Computed values

Ti3O (P312) by PBEsol -> lattice constant a 5.096 Å, lattice constant c 14.10 Å, density 5.015 g/cm³, mean distance to the nearest neighbour 2.090 Å; vs measured: a = 5.142, c = 14.308 Å (cell quoted from ICSD entry 36055)
In2Al5AsSb4P2 (Cm), +1% axial strain in the [100] direction by PBEsol -> lattice constant a 18.57 Å, lattice constant b 4.214 Å, lattice constant c 10.38 Å, density 4.368 g/cm³, mean distance to the nearest neighbour 2.526 Å, shortest distance from P to its first shell of neighbours 2.401 Å
InCu3O2 (Cmme) by r2SCAN -> lattice constant a 5.881 Å, lattice constant b 6.378 Å, lattice constant c 9.664 Å, density 6.183 g/cm³, mean distance to the nearest neighbour 1.910 Å
Ru2Cl3Br3 (Amm2), ε_biax = +0.8% in the (001) plane by rVV10 -> lattice constant a 5.859 Å, lattice constant b 10.89 Å, lattice constant c 6.226 Å, density 4.581 g/cm³, mean distance to the nearest neighbour 2.454 Å, shortest distance from Ru to its first shell of neighbours 2.412 Å
Cd3HgTe4 (R3m) by PBEsol -> lattice constant a 4.606 Å, lattice constant c 45.03 Å, density 6.312 g/cm³, mean distance to the nearest neighbour 2.817 Å
Sn5S3Se7 (Cm), +0.8% biaxial strain in the (010) plane by PBE+D3(BJ) -> lattice constant a 13.70 Å, lattice constant b 3.778 Å, lattice constant c 14.57 Å, density 5.488 g/cm³, mean distance to the nearest neighbour 2.669 Å, shortest distance from Sn to its first shell of neighbours 2.604 Å
YLuO3 (P3m1), P3m1 order with 50% unlike pairs by PBE -> lattice constant a 3.638 Å, lattice constant c 17.59 Å, density 7.706 g/cm³, mean distance to the nearest neighbour 2.258 Å
LuMnPb4 (P2/m) by PBE -> lattice constant a 4.686 Å, lattice constant b 4.706 Å, lattice constant c 15.11 Å, β of the conventional cell 98.70 °
Bi2Sb2S3Te3 (Cm), ε_biax = -1% in the (010) plane by PBE+D3(BJ) -> lattice constant a 19.29 Å, lattice constant b 4.163 Å, lattice constant c 7.071 Å, density 6.723 g/cm³, mean distance to the nearest neighbour 2.817 Å, shortest distance from Sb to its first shell of neighbours 2.670 Å
SrZrC2I2 (Cm), ε_biax = +2.4% in the (001) plane by PBE+D3(BJ) -> lattice constant a 7.415 Å, lattice constant b 3.950 Å, lattice constant c 10.28 Å, density 5.044 g/cm³, mean distance to the nearest neighbour 2.285 Å, shortest distance from Zr to its first shell of neighbours 2.201 Å
KNa2AgO2 (I4mm) by PBEsol -> lattice constant a 4.362 Å, lattice constant c 11.46 Å, density 3.425 g/cm³, mean distance to the nearest neighbour 2.194 Å
Ga3Al2Sb5 (Imm2) by PBEsol -> lattice constant a 4.354 Å, lattice constant b 21.69 Å, lattice constant c 6.116 Å, density 5.013 g/cm³, mean distance to the nearest neighbour 2.652 Å
In4As3Sb (Fmm2) by PBEsol -> lattice constant a 8.776 Å, lattice constant b 8.784 Å, lattice constant c 12.36 Å, density 5.617 g/cm³, mean distance to the nearest neighbour 2.661 Å
cubic Ti2C by PBEsol -> lattice constant a 8.549 Å, density 4.582 g/cm³, mean distance to the nearest neighbour 2.088 Å; vs measured: a = 8.6 Å (ordered carbon vacancies, 33 at.% C)
rock-salt ScS (Fm-3m), +1.5% biaxial strain in the (111) plane by PBE -> lattice constant a 5.247 Å, density 3.544 g/cm³, mean distance to the nearest neighbour 2.623 Å, shortest distance from Sc to its first shell of neighbours 2.623 Å, longest distance from Sc to its first shell of neighbours 2.623 Å, strain normal to the (111) plane -1.590 %; vs measured: unstrained ScS (NaCl type, Fm-3m): a = 5.199 Å (298 K), density = 3.66 g/cm³ (298 K)
In3GaP2As2 (Cm) by PBEsol -> lattice constant a 13.78 Å, lattice constant b 4.154 Å, lattice constant c 7.186 Å, density 5.133 g/cm³, mean distance to the nearest neighbour 2.477 Å, β of the conventional cell 99.92 °
SnSiGe8C2 (Cm), +1.6% biaxial strain in the (010) plane by PBEsol -> lattice constant a 20.20 Å, lattice constant b 3.762 Å, lattice constant c 6.685 Å, density 5.206 g/cm³, mean distance to the nearest neighbour 2.223 Å, shortest distance from Si to its first shell of neighbours 1.902 Å
Ga4TeSeS2 (Fmm2), -1.5% axial strain in the [001] direction by r2SCAN -> lattice constant a 6.262 Å, lattice constant b 10.96 Å, lattice constant c 11.36 Å, density 4.682 g/cm³, mean distance to the nearest neighbour 2.535 Å, shortest distance from S to its first shell of neighbours 2.305 Å
WMo2Si6 (C222), +2% biaxial strain in the (010) plane by r2SCAN -> lattice constant a 4.677 Å, lattice constant b 7.873 Å, lattice constant c 6.720 Å, density 7.305 g/cm³, mean distance to the nearest neighbour 2.593 Å, shortest distance from Si to its first shell of neighbours 2.581 Å
VTiSiN (R3m), pressure: 1.5 GPa by PBEsol -> lattice constant a 2.916 Å, lattice constant c 18.94 Å, density 5.035 g/cm³, mean distance to the nearest neighbour 2.155 Å, mean distance from the Ti site to its 3 nearest neighbours 2.033 Å
AuCuSn2 (R3), -1% biaxial strain in the (0001) plane by r2SCAN -> lattice constant a 7.327 Å, lattice constant c 15.95 Å, density 10.04 g/cm³, mean distance to the nearest neighbour 2.653 Å, shortest distance from Cu to its first shell of neighbours 2.543 Å, longest distance from Cu to its first shell of neighbours 2.868 Å
HfAu2 (I4/mmm), at 4 GPa by PBEsol -> lattice constant a 3.491 Å, lattice constant c 8.609 Å, density 18.12 g/cm³, mean distance to the nearest neighbour 2.850 Å, shortest distance from Hf to its first shell of neighbours 2.860 Å, longest distance from Hf to its first shell of neighbours 2.860 Å; vs measured: HfAu2 (MoSi2 type, I4/mmm) at ambient pressure: a = 3.527, c = 8.663 Å
InBNAs (P3m1), pressure: 0.5 GPa by rev-vdW-DF2 -> lattice constant a 2.968 Å, lattice constant c 15.46 Å, density 6.040 g/cm³, mean distance to the nearest neighbour 2.113 Å, shortest distance from As to its first shell of neighbours 1.992 Å, longest distance from As to its first shell of neighbours 2.075 Å
InTe (I4/mcm) by PBEsol -> lattice constant a 8.303 Å, lattice constant c 7.029 Å, density 6.646 g/cm³, mean distance to the nearest neighbour 2.991 Å; vs measured: a = 8.437, c = 7.139 Å (TlSe type, tetragonal), density = 6.29 g/cm³ (tetragonal)
Co3NiSi4 (R3) by PBE -> lattice constant a 6.277 Å, lattice constant c 7.728 Å, density 6.572 g/cm³, mean distance to the nearest neighbour 2.325 Å
Mg2ScV (Pmmm), spin-restricted by PBE -> lattice constant a 4.251 Å, lattice constant b 4.250 Å, lattice constant c 4.400 Å, density 3.019 g/cm³, mean distance to the nearest neighbour 3.006 Å
Ni4AgCuSn2 (R-3m), +2.25% axial strain in the [0001] direction by PBEsol -> lattice constant a 4.206 Å, lattice constant c 21.32 Å, density 9.818 g/cm³, mean distance to the nearest neighbour 2.553 Å, shortest distance from Sn to its first shell of neighbours 2.545 Å, longest distance from Sn to its first shell of neighbours 3.017 Å
Ru by PBE -> lattice constant a 2.721 Å, lattice constant c 4.298 Å, density 12.18 g/cm³, mean distance to the nearest neighbour 2.662 Å; vs measured: a = 2.71 Å (hcp), density = 12.3 g/cm³ (hexagonal, 298 K)
VNbO4 (I-4m2), spin-restricted by PBEsol -> lattice constant a 3.901 Å, lattice constant c 8.544 Å, density 5.310 g/cm³, mean distance to the nearest neighbour 1.953 Å
WO3 (Pm-3m), +3% uniaxial strain along [111] by PBE -> lattice constant a 3.834 Å, density 6.837 g/cm³, mean distance to the nearest neighbour 1.917 Å, shortest distance from O to its first shell of neighbours 1.917 Å, longest distance from O to its first shell of neighbours 1.917 Å, mean transverse strain -1.074 %; vs measured: unstrained WO3 (Pm-3m): a = 3.772 Å (powder); unstrained WO3 (monoclinic, P21/c): density = 7.2 g/cm³
SnC3 (P-4m2), -1.6% uniaxial strain along [001] by PBE -> lattice constant a 2.996 Å, lattice constant c 4.591 Å, density 6.237 g/cm³, mean distance to the nearest neighbour 1.806 Å, shortest distance from Sn to its first shell of neighbours 2.104 Å, longest distance from Sn to its first shell of neighbours 2.104 Å
alpha-Ti (P63/mmc) by PBEsol -> lattice constant a 2.896 Å, lattice constant c 4.582 Å, density 4.778 g/cm³, mean distance to the nearest neighbour 2.836 Å; vs measured: a = 2.95, c = 4.71 Å (hcp), density = 4540 kg/m³, or 4.54 g/cm³ (at STP)